DFT results

tetragonal PbTiO3 in P4mm, +2% biaxial strain in the (110) plane by GGA-PBEsol → volume 13.1 Å3/atom; vs experimental value: unstrained PbTiO3 (P4mm): volume = 12.66 Å³/atom (90 K, diffraction)
tetragonal NiAg in P4/mmm, No. 123 by SevenNet-0 (machine-learned potential) → volume 14.2 Å3/atom
Ca3Cu2O4Cl2 in I4/mmm, -1.2% uniaxial strain along [001] by GGA-PBEsol → volume 13.9 Å3/atom
hexagonal GeSi5 in P-6m2, No. 187 by GGA-PBEsol → volume 20.4 Å3/atom
monoclinic InGaO3 in C2/m, No. 12, ε_biax = +1.6% in the (001) plane by GGA-PBEsol → volume 12.6 Å3/atom; vs experimental value: unstrained InGaO3 (P63/mmc): volume = 11.42 Å³/atom (diffraction)
trigonal Ta2Nb4C3 in P-3m1, No. 164 by rev-vdW-DF2 → volume 14.1 Å3/atom
SrCaSn2O6 in Imm2 by GGA-PBE → volume 13.7 Å3/atom
SnZnSSe in P-6m2 by rev-vdW-DF2 → volume 29.8 Å3/atom